With r²SCAN, we obtain for Cu2 V1 W1 (P2₁/m) (treated as non-magnetic) a formation energy of 0.00 eV/atom. Calculations on Cr1 Mn2 S6 Sb1 (C2/m) with r²SCAN+U+rVV10 yield a magnetic moment of 1.10 μB/atom. With r²SCAN+rVV10, we obtain for Bi1 Ge4 Te5 (Immm) a density of 6.83 g/cm³, an energy above competing phases of 122 meV/atom, a cohesive energy of 3.11 eV/atom and a states at Fermi level of 0.36 per eV per atom. With r²SCAN, we obtain for Mo1 Nb7 S4 Te12 Ti2 (P-6m2) (remark: the magnetic order is undecided) a magnetic moment of 0.10 μB/atom. Calculations on Zn3BN3 (R3c) with r²SCAN yield a volume of 11.1 Å³/atom. With r²SCAN+rVV10, we obtain for NiP2Se7 (P-1) a density of 4.36 g/cm³, an energy above competing phases of 72 meV/atom and a cohesive energy of 3.18 eV/atom. With PBEsol+DMFT at 600 K with a fixed double counting, paramagnetic, we obtain for Co2 Fe1 Pd2 Pt1 (Amm2) a paramagnet's gap by DMFT of 0.0 eV, a largest instantaneous local moment along one axis by DMFT of 2.97 μB and a paramagnet's largest lasting local moment along one axis by DMFT of 2.81 μB. With r²SCAN+rVV10, we obtain for F1 S2 V1 (Cmcm) a largest atomic moment of 1.47 μB, a magnetisation of 0.00 T, a size of the spin polarisation at Fermi level of 0.00 % and a lead of parallel spins over the best other order of -46.8 meV per magnetic atom. Calculations on a (001) slab of Al1 Cu2 Fe1 Te4 (P-4m2) with r²SCAN+rVV10 yield a surface energy of 0.33 J/m2. Calculations on Bi2Mn4O9 (C2/c) with HSE06 yield a theoretical least direct gap of 1.79 eV. Calculations on Al1 Co1 Ga4 (I4/mcm) with r²SCAN yield a density of 6.59 g/cm³, an energy above competing phases of 39 meV/atom, a cohesive energy of 3.42 eV/atom and a states at Fermi level of 0.36 per eV per atom. With r²SCAN, we obtain for Ni1 Pd6 Te1 Ti1 (I4/mmm) a theoretical band gap of 0.00 eV. With r²SCAN, we obtain for Fe1 K4 Te3 (C2/c) a volume of 39.6 Å³/atom. With r²SCAN, we obtain for Ba2 Se5 Zn3 (Cmcm) a theoretical band gap of 1.86 eV. Calculations on CuSc2TaN4 (P21/c) with r²SCAN yield a density of 6.77 g/cm³, an energy above competing phases of 40 meV/atom and a cohesive energy of 6.36 eV/atom. As measured, Ni3P (I-4) has a volume of 10.98 Å³/atom (diffraction). With r²SCAN+rVV10, we obtain for trinickel phosphide (Ni₃P) (P4₂/n) a volume of 10.6 Å³/atom. With r²SCAN, we obtain for Ga7 H4 K8 Mn1 O20 (P1) a volume of 14.4 Å³/atom. With r²SCAN+rVV10, we obtain for CaAgBi (F-43m) a volume of 27.2 Å³/atom. With r²SCAN+rVV10, we obtain for Cu4Bi2O (Amm2) a magnetic moment of 0.00 μB/atom. Calculations on HfInBiSe (P2) with r²SCAN+rVV10 yield a formation energy of -0.65 eV/atom. With GGA-PBEsol, we obtain for a (110) slab of C3 V3 W2 (I4/mmm) a surface energy of 2.15 J/m2. Calculations on Bi2 Ni1 S5 (P2₁) with r²SCAN+rVV10 yield a formation energy of -0.37 eV/atom. Calculations on a (001) slab of Fe2 Ge2 Y1 (I4/mmm) with r²SCAN yield a work function of 3.01 eV. Calculations on Bi2 Mn1 Zr4 (I4/mcm) with r²SCAN yield a magnetic moment of 0.00 μB/atom.